## orthorhombic MoWTa (Fmm2), biaxially strained by -3% in the (001) plane
PBE results
length of lattice vector a: 3.115 Å
cell length b: 4.451 Å
c-axis lattice parameter: 13.95 Å
calculated density: 15.83 g/cc
avg. NN distance r$_{NN}$: 2.716 Å
minimum first-shell distance around W: 2.716 Å

## tetragonal ThGeS (I4/mmm)
r2SCAN results
remark: doubtful
density of states N(E) averaged over approximately E$_F$ ± 0.2 eV: 0.196 states/eV per atom

## rhombohedral ordered PbS$_{0.5}$Se$_{0.5}$ (R$\bar{3}$m)
HSE06 results
calculated E$_g$ (direct): 0.661 eV
measured: PbS0.5Se0.5 (alloy, Fm-3m): band gap 0.33 eV (300 K)

## monoclinic HfSi$_3$O$_8$ (P2), biaxially strained by +1.5% in the (001) plane
PBE results
atomic volume: 9 Å3/atom

## LiNbS3 (R3c)
HSE06 results
calculated bandgap: 1.4 eV

## InBiS2 (P-6m2), at 6 GPa
AM05 results
atomic volume: 24 Å3/atom

## orthorhombic ordered Hf$_{0.25}$Zr$_{0.25}$Ti$_{0.5}$O$_2$ (Pmm2)
r2SCAN results
remark: doubtful: it includes the strain energy of another functional's geometry
ΔH$_f$: -3.4 eV atom⁻¹

## Hf8Al4CN3 (P-3m1), +1.5% biaxial strain in the (0001) plane
PBEsol results
density of states N(E) averaged over approximately E$_F$ ± 0.4 eV: 0.332 states/eV per atom
E(ε) − E(0): 6.016 meV atom⁻¹
⟨σ$_∥$⟩ (tension positive): 4.278 GPa

## monoclinic ordered In$_{0.4}$Ga$_{0.2}$Al$_{0.4}$P (Cm)
optB88-vdW results
direction-averaged hole mass m$_h$ (harmonic mean): 0.266 m₀

## InGaZnO4 (R3m), +2% biaxial strain in the (0001) plane, other dimensions held
PBE results
average electron effective mass: 0.18 m₀
measured: unstrained InGaZnO4 (amorphous): electron mass 0.34 m_e

## orthorhombic NiCo$_5$Fe$_6$ (Pmmm), uniaxial strain ε = +0.8% along [010]
MACE-MPA-0 (machine-learned potential) results
E(ε) − E(0): 0.351 meV atom⁻¹
uniaxial tensile stress (negative in compression): 1.185 GPa

## rock salt scandium antimonide
optB88-vdW results
atomic volume: 25 Å3/atom
measured: volume 25.05 Å³/atom (diffraction)

## cubic AlHfCaSrO$_6$ (F$\bar{4}$3m), biaxially strained by -4.5% in the (001) plane
rVV10 results
calculated bandgap: 0.0 eV

## Co4HfZrSi4 (C2/m), -2% uniaxial strain along [100]
PBEsol results
maximum first-shell bond length around cobalt: 2.224 Å
average lateral strain: 0.605 %

## trigonal ordered In$_{0.5}$Ga$_{0.5}$As (P3m1)
PBE+D3(BJ) results
atomic volume: 26 Å3/atom

## SiO2 (Pna21)
PBEsol results
remark: doubtful
cell length b: 7.013 Å

## rhombohedral Al$_4$NiRhMo$_2$ (R$\bar{3}$m)
MACE-MPA-0 (machine-learned potential) results
remark: without LO-TO splitting
maximum zone-center phonon frequency (no LO-TO splitting): 352 cm-1

## hexagonal ZrSiC$_2$ (P6$_3$mc)
HSEsol results
calculated E$_g$ (direct): 1.536 eV

## cubic MnTiSr$_2$O$_6$ (Fm$\bar{3}$m)
LDA results
atomic volume: 11 Å3/atom

## hexagonal Ga$_3$ScC$_3$ (P6$_3$/mmc)
PBE results
ΔH$_f$: 0.1 eV atom⁻¹

## orthorhombic Nb$_3$W$_2$ (Fmmm), biaxially strained by +2% in the (001) plane
MACE-MPA-0 (machine-learned potential) results
E(ε) − E(0): 11.99 meV atom⁻¹
⟨σ$_∥$⟩ (tension positive): 5.148 GPa

## theta-Al2O3 (C2/m), +1% biaxial strain in the (001) plane
PBEsol results
remark: without LO-TO splitting
maximum zone-center phonon frequency (no LO-TO splitting): 815 cm-1
measured: unstrained Al2O3 (corundum, R-3c): highest zone-centre phonon 751 cm⁻¹ (ceramic, Raman backscattering)

## rhombohedral gallium(II) sulfide (GaS) (R$\bar{3}$m)
PBE+D3(BJ) results
G$_H$: 21.49 GPa
Hill-averaged Young's modulus: 53.60 GPa
C$_{11}$: 106.0 GPa
C$_{12}$: 30.42 GPa
C$_{13}$: 11.48 GPa

## trigonal MoV$_3$Ta$_2$C$_6$ (P3m1)
PET-OMAD-S (machine-learned potential) results
atomic volume: 10 Å3/atom

## monoclinic Ni$_3$PtGe$_2$Si$_2$ (Pm), under an applied pressure of 6 GPa
r2SCAN results
density of states N(E) averaged over approximately E$_F$ ± 0.2 eV: 0.291 states/eV per atom

## TiSi4C5 (R3m), +2% biaxial strain in the (0001) plane, other dimensions held
PBEsol results
direction-averaged hole mass m$_h$ (harmonic mean): 0.786 m₀
E(ε) − E(0): 13.91 meV atom⁻¹
⟨σ$_∥$⟩ (tension positive): 9.904 GPa

## hexagonal RuHfN$_2$ (P$\bar{6}$m2)
PBE results
calculated density: 11.45 g/cc
avg. NN distance r$_{NN}$: 2.241 Å
length of lattice vector a: 3.030 Å
c-axis lattice parameter: 5.614 Å
⟨d⟩ from the Ru site to its 6 NNs: 2.239 Å

## orthorhombic Ti$_2$YKO$_6$ (Amm2)
HSE06 results
calculated bandgap: 3.7 eV

## orthorhombic MnLuSi$_2$ (Pnma)
PBE results
ΔH$_f$: -0.5 eV atom⁻¹

## MnP-type manganese arsenide (Pnma)
PBE results
remark: not the ground state
atomic volume: 15 Å3/atom
measured: volume 16.73 Å³/atom (diffraction)

## CuCrVO4 (Imma)
PBE+U results
atomic volume: 12 Å3/atom

## trigonal ordered WS$_{0.75}$Se$_{1.25}$ (P3m1), P3m1 site ordering, fraction of unlike pairs = 15%
LDA results
calculated E$_g$ (direct): 1.298 eV